Calculated properties

| formula | symmetry | system | measured | method | volume [A^3/atom] |
|---|---|---|---|---|---|
| SnSe | I4/m | - | SnSe (Fm-3m): volume 27.27 Å³/atom (diffraction) | r²SCAN | 34.2 |
| MgCdHg2Se4 | I-42m | +2% biaxial strain in the (110) plane | - | GGA-PBEsol | 28.6 |